Computed values

## NbPd2Au in No. 166, using the VPd2Au cell parameters
DFT-LDA results
calculated energy band gap: 0.00 eV

## CsCl-type strontium telluride in No. 221
GGA-PBEsol results
calculated energy band gap: 0.31 eV
lab value: SrTe (Fm-3m): smallest direct gap 3.6 eV (optical spectroscopy)

## NaSbS2 in C2/c
HSE results
calculated energy band gap: 1.62 eV
lab value: band gap 1.73 eV (monoclinic, powder, 300 K, UV-Vis diffuse reflectance)

## CrMo2C2 in R-3m, on the lattice of VMo2C2
HISS results
calculated energy band gap: 0.00 eV